DFT results

According to DD-PBE0, TaIrO4 (C2/m) has a computed widest gap near the Fermi level of 2.532 eV and a computed gap between filled and empty levels of 2.532 eV.

At the MVS level, a neutral Ba vacancy in BaO8Cl2 (Fddd) (44-atom cell) shows a computed widest gap near the Fermi level of 6.923 eV and a computed gap between filled and empty levels of 0.000 eV.

According to HSE06, InAl₄As₄Sb (R3m) has a computed widest gap near the Fermi level of 1.305 eV and a computed gap between filled and empty levels of 1.305 eV.

According to r2SCAN, Pb incorporated on the vanadium sublattice (Pb_V) in scheelite scandium orthovanadate (x_Pb = 25%) has a computed widest gap near the Fermi level of 2.401 eV and a computed gap between filled and empty levels of 0.000 eV. Experiment gives undoped ScVO4 (I41/amd) an optical gap of 3.49 eV (77 K, lowest band of the luminescence excitation spectrum).

At the HSE06 level, zinc-blende GaAs (F-43m) shows a computed widest gap near the Fermi level of 1.372 eV and a computed gap between filled and empty levels of 1.372 eV. When it is measured, the band gap is 1.43 eV (sphalerite, at Γ).

At the DSH level, Li incorporated on the Cu sublattice (Li_Cu) in 3R-ScCuO₂ (on 1 of 7 sublattice sites) shows a computed widest gap near the Fermi level of 4.683 eV and a computed gap between filled and empty levels of 4.683 eV. Experimentally, undoped ScCuO2 (3-layer polytype, R-3m) has an optical gap of 3.88 eV (powder, UV-vis absorption spectra).

At the HSE06 level, a neutral Bi vacancy in Cs2AuBi (Cmcm) (32-atom cell) shows a computed widest gap near the Fermi level of 0.929 eV, a computed gap between filled and empty levels of 0.000 eV and a largest spin moment on one atom of 0.034 μB.

According to HSE06, a neutral O vacancy (next to 2 Ge) in SiGe3N4O2 (P1) (30-atom cell) has a computed widest gap near the Fermi level of 4.421 eV and a computed gap between filled and empty levels of 4.421 eV.

At the evGW0@PBEsol level, monoclinic barium carbonate (P2₁/m) shows a computed widest gap near the Fermi level of 6.763 eV and a computed gap between filled and empty levels of 6.763 eV.

According to PBEsol, Mn incorporated on the Ag sublattice (Mn_Ag) (5-fold site) in disilver dimolybdate (Ag₂Mo₂O₇) (P1̄) (on 1 of 8 sublattice sites) (remark: doubtful: the moment doesn't fit the electron count, so bands are partly filled on this k-mesh) has a computed widest gap near the Fermi level of 0.488 eV and a computed gap between filled and empty levels of 0.000 eV. Measurements on undoped Ag2Mo2O7 (P-1) find a band gap of 2.63 eV (diffuse reflectance).

At the HSE06 level, KH₄MnO₂Cl₃ (P1̄) shows a computed widest gap near the Fermi level of 5.070 eV, a computed gap between filled and empty levels of 5.070 eV and a largest spin moment on one atom of 4.417 μB.

At the LDA level, As incorporated on the P sublattice (As_P) (site 3 of 5) in InGa₃AlP₅ (Imm2) (x_As = 4%) shows a computed widest gap near the Fermi level of 1.248 eV and a computed gap between filled and empty levels of 1.248 eV.